{"compound": "Al3Sc3YN7", "space_group": "R3m", "method": "LDA", "volume [Å³ per atom]": 10}
{"compound": "CuCo2", "space_group": "P-3m1", "system": "biaxially strained by -1.5% in the (0001) plane", "method": "PBEsol", "volume [Å³ per atom]": 10}
{"compound": "YLaO3", "space_group": "P3m1", "method": "MACE-MPA-0 (machine-learned potential)", "volume [Å³ per atom]": 15}
{"compound": "GaNi3Ta2", "space_group": "P6_3/mmc", "method": "PBE", "volume [Å³ per atom]": 13}
{"compound": "TiSn2Ba3O9", "space_group": "P4/mmm", "method": "r2SCAN", "volume [Å³ per atom]": 14}
{"compound": "Co4KF13", "space_group": "I-4", "method": "PBE+U", "volume [Å³ per atom]": 12}
{"compound": "Ga4PAs2Sb", "space_group": "R3m", "system": "biaxially strained by +1% in the (0001) plane", "method": "PBEsol", "volume [Å³ per atom]": 24}
{"compound": "YSc4N5", "space_group": "R-3m", "method": "PBE", "volume [Å³ per atom]": 12}
{"compound": "Hg2Pb3S3Se2", "space_group": "R3m", "method": "PBE", "volume [Å³ per atom]": 26}
{"compound": "Pt3Fe", "space_group": "Cmmm", "system": "+1.5% biaxial strain in the (001) plane", "method": "PET-OMat-S (machine-learned potential)", "volume [Å³ per atom]": 15, "experiment": "unstrained Pt3Fe (Pm-3m): volume 14.42 Å³/atom (diffraction)"}
{"compound": "AuCuSn2", "space_group": "P-3m1", "system": "-3.6% uniaxial strain along [0001]", "method": "PBEsol", "volume [Å³ per atom]": 20}
{"compound": "PdV2O6", "space_group": "R3", "method": "PBE+U", "volume [Å³ per atom]": 13}